DFT results

Within r²SCAN, Mn$_2$Pd$_5$In [No. 123] is found to have a compression modulus of 150 GPa. A (111) slab of double perovskite Sr$_2$CaTeO$_6$ was studied in r²SCAN, where its specific surface energy equals 1.3 J/m^2. Within HSE06, Al3BC [P63cm] is found to have a computed minimum direct energy gap of 1.98 eV. TlPb$_4$Se$_5$ [No. 139] was studied in r²SCAN+rVV10, where its compression modulus equals 52 GPa. hafnium zirconate [No. 14] was studied in r²SCAN, where its ρ$_{calc}$ equals 7.92 g/cc, its energy relative to competing phases equals 0 meV/atom and its atomization energy per atom equals 7.67 eV atom⁻¹. Within r²SCAN, Ti$_2$Mo$_3$Si$_3$ [No. 87] is found to have a volume per atom of 14 A^3/atom. Be26NiSe27 [F-43m] was studied in r²SCAN (remark: the magnetic order is undecided), where its net magnetization equals 0.0 Bohr magnetons per atom. Within the study of doping limits (r²SCAN, against HSE06's band edges), delafossite LuAgO2 [R-3m] is found to have an n-type dopability limit below the conduction-band minimum (CBM) of 1.36 eV and a p-type doping limit above the VBM of 0.04 eV. Ba3Zr2S7 [I4/mmm] was studied in HSE06, where its computed minimum direct energy gap equals 1.57 eV and its computed SOC-corrected band gap equals 1.24 eV. Measurements on Ba3Zr2S7 (P42/mnm) find a band gap of 1.28 eV (single crystal, 295 K, photoluminescence peak). Within r²SCAN, ZrRhCu [No. 63] is found to have a net magnetization of 0.0 Bohr magnetons per atom. The (130) surface of LaNi4Si [Cmmm] (no spin) was studied in LDA, where its specific surface energy equals 2.0 J/m^2. Within r²SCAN+rVV10, ilmenite-type sodium metabismuthate is found to have an interband spacing to the next-higher band at the electron band edge of 2.49 eV, a smallest energy separation to the next band among states near the valence band maximum of 0.00 eV, a hole effective mass in the lightest direction of 10.08 m₀, a m$_h$* along the heaviest direction of 15.94 m₀, a depth of the highest opposite-spin valence state below the valence band maximum of 0.00 eV and a VB1–VB2 splitting at the VBM of 0.13 eV. Ca2Si5N8 [Cc] was studied in r²SCAN, where its compression modulus equals 175 GPa. Within r²SCAN, Ba2Si5N8 [Pmn21] is found to have a r2SCAN high-frequency relative permittivity of 4.61. A (110) slab of LaY$_2$Ge$_4$ [No. 71] was studied in r²SCAN, where its specific surface energy equals 0.9 J/m^2. Within HSE06, In$_4$AsP$_3$ [No. 215] is found to have a computed bandgap of 1.1 eV. Within HSE06, ZnScGaO4 [P21/m] is found to have a computed minimum direct energy gap of 4.38 eV and a computed SOC-corrected band gap of 4.14 eV. A (110) slab of Sr$_7$Bi$_3$O$_2$ [No. 139] was studied in r²SCAN+rVV10, where its workfunction equals 2.5 eV. Within GGA-PBEsol, Cr$_4$OsGaC$_2$ [No. 187] is found to have a compression modulus of 265 GPa. LiGe$_3$SbTe$_5$ [No. 160] was studied in the study of doping limits (r²SCAN+rVV10, against HSE06's band edges), where its p-type doping limit above the VBM equals 0.21 eV and its n-type dopability limit below the conduction-band minimum (CBM) equals 0.953 eV. Within r²SCAN, a (110) slab of CaPtSi$_3$ [No. 107] is found to have a workfunction of 4.2 eV. Within r²SCAN+U, O'3-sodium manganese(III) oxide is found to have an E$_f$(V_O) at the surface of 4.20 eV. Ag$_2$CdSiSe$_3$S [No. 8] was studied in r²SCAN+rVV10, where its ρ$_{calc}$ equals 5.33 g/cc, its energy relative to competing phases equals 43 meV/atom and its atomization energy per atom equals 3.40 eV atom⁻¹. A (123) slab of mercuric molybdate [No. 88] was studied in r²SCAN, where its specific surface energy equals 0.4 J/m^2.